Computed values

Q: What does r2SCAN meta-GGA give for Cr6ZnSi (Pm-3)?
A: The calculated band gap is 0.00 eV.

Task: estimate the HSE06 hybrid DFT result for trigonal IRhSe (P3m1).
Answer: calculated band gap 0.44 eV

Task: estimate the r2SCAN+rVV10 result for tetragonal Cs$_{2}$O (P4$_{2}$/mnm).
Answer: cell volume per atom 33.7 Å^3/atom
When Cs2O (R-3m) is measured, the volume is 33.10 Å³/atom (diffraction).

Task: estimate the r2SCAN meta-GGA result for orthorhombic CuNpRbS$_{3}$ (Cmcm).
Answer: shear modulus 22.6 GPa and Young's modulus (Y) 56 GPa

Task: estimate the r2SCAN meta-GGA result for Y2CoMnO6 (P21/c).
Answer: mass density 5.92 g/cc, E$_{hull}$ (compound itself excluded from the hull) -13 meV atom⁻¹ and cohesion energy 6.18 eV/atom

Task: estimate the r2SCAN meta-GGA result for orthorhombic CaGeRu (Pnma).
Answer: cell volume per atom 18.8 Å^3/atom

Q: What does HSE06 hybrid DFT give for rhombohedral BKS$_{2}$ (R-3c)?
A: The calculated band gap is 3.76 eV.

Task: estimate the r2SCAN meta-GGA result for orthorhombic BiF$_{3}$.
Answer: bulk modulus B 62 GPa

Q: What does r2SCAN+rVV10 give for triclinic K$_{2}$Se$_{3}$Sn (P-1)?
A: The formation enthalpy is -1.04 eV/atom.

Q: What does HSE06 hybrid DFT give for orthorhombic Ba$_{3}$Fe$_{2}$O$_{7}$ (Cmce)?
A: The maximum atomic magnetic moment μ$_{max}$ is 3.23 μ_B, the spontaneous magnetization is 0.00 T and the energy by which FM order is favored over the best competing order is -4 meV per magnetic atom.

Task: estimate the r2SCAN+rVV10 result for tetragonal B$_{4}$H$_{16}$Pa (I-42m) (species: H2, start: crystal).
Answer: mass loss as H$_{2}$ in the first decomposition step 5.55 %

Task: estimate the GGA-PBE result for hexagonal KLuO$_{2}$ (P6$_{3}$/mmc).
Answer: mass density 6.52 g/cc, E$_{hull}$ (compound itself excluded from the hull) 3 meV atom⁻¹ and cohesion energy 5.55 eV/atom

Task: estimate the r2SCAN meta-GGA result for monoclinic PdSSe (P2$_{1}$/c).
Answer: mass density 5.55 g/cc, E$_{hull}$ (compound itself excluded from the hull) 10 meV atom⁻¹ and cohesion energy 3.51 eV/atom

Q: What does r2SCAN+U give for ε-FeHO$_{2}$?
A: The maximal altermagnetic spin-splitting energy is 0.42 eV, the average altermagnetic spin splitting is 0.085 eV and the energy by which the lowest altermagnetic ordering is favored over its best non-AM competitor is 39.1 meV per magnetic atom.

Task: estimate the r2SCAN meta-GGA result for tetragonal Al$_{4}$V$_{3}$Zn$_{5}$ (I4/mmm).
Answer: bulk modulus B 121 GPa

Task: estimate the r2SCAN meta-GGA result for tetragonal BeS$_{2}$Zn (I-42d) (gap: HSE06, wavelength: 589, thickness: 500).
Answer: calculated Kane energy E$_{P}$ of the lowest direct interband transition 0.00 eV

Q: What does r2SCAN linear response give for monoclinic ordered CrAs$_{0.5}$P$_{1.5}$ (Pm) (transition: Néel)?
A: The Weiss constant θ from linear-response J$_{ij}$ is -230 K.

Task: estimate the r2SCAN meta-GGA result for tetragonal F$_{4}$LiTi (I4$_{1}$/a).
Answer: cell volume per atom 9.9 Å^3/atom

Q: What does GGA-PBEsol give for orthorhombic Fe$_{8}$H$_{3}$ (Pbam)?
A: The cell volume per atom is 7.8 Å^3/atom.

Q: What does DD-r2SCANH with spin-orbit coupling give for orthorhombic Cs$_{2}$O$_{3}$Ti (Cmcm)?
A: The calculated band gap is 6.35 eV.

Task: estimate the r2SCAN meta-GGA result for monoclinic K$_{2}$Sn$_{4}$Sr (P2$_{1}$/m).
Answer: net spin moment 0.00 Bohr magnetons per atom

Q: What does r2SCAN meta-GGA give for hexagonal Hg$_{2}$Na (P6/mmm)?
A: The net spin moment is 0.00 Bohr magnetons per atom.

Q: What does GGA-PBE give for Rb3GeTe3 (C2/m)?
A: The net spin moment is 0.00 Bohr magnetons per atom.

Q: What does r2SCAN meta-GGA give for rhombohedral Al$_{3}$Li$_{3}$Ni$_{2}$O$_{8}$ (R-3m)?
A: The net spin moment is 0.00 Bohr magnetons per atom.